First-principles data

Sm3Ni4Si4 (I-43m) by DFT-PBE => atomic volume 17.2 A^3/atom
PtNiGeSi (P21/m), +2% uniaxial strain along [100] by DFT-PBE => atomic volume 14.7 A^3/atom
Ga₂Tl₂SeTe₃ (#42), +0.75% strain applied along the [100] axis by DFT-PBEsol => atomic volume 28.5 A^3/atom
Pd₂BaP₂ (#139), initially C2/m by MACE-MPA-0 (machine-learned potential) => atomic volume 19.6 A^3/atom
Ag (silver) (#191) by EAM (force field) => atomic volume 17.7 A^3/atom [experiment: Ag (Fm-3m): volume 17.05 Å³/atom (293 K, diffraction)]
Ta₂CN (#156), ε_biax = -3% in the (0001) plane by r2SCAN+D3(BJ)-ATM => atomic volume 12.9 A^3/atom
SnInScSiO₇ (#1) by DFT (LDA) => atomic volume 12.6 A^3/atom
CoFe₄Mn₃ (#12), +1% strain applied along the [100] axis by DFT-PBEsol => atomic volume 10.9 A^3/atom
zinc-blende gallium nitride (#216) by r2SCAN+rVV10 => atomic volume 11.4 A^3/atom [experiment: GaN (P63mc): volume 11.52 Å³/atom (diffraction)]
calcite-type TiBO3 (R-3c) by CHGNet 0.3.0 (machine-learned potential) => atomic volume 9.6 A^3/atom [experiment: volume 9.42 Å³/atom (diffraction)]
Ga6PAs2Sb3 (Pm), +1.5% uniaxial strain along [001] by DFT-PBE => atomic volume 26.4 A^3/atom
TaSbO₅ (#65), P = 10 GPa by PET-OMAD-S (machine-learned potential) => atomic volume 17.0 A^3/atom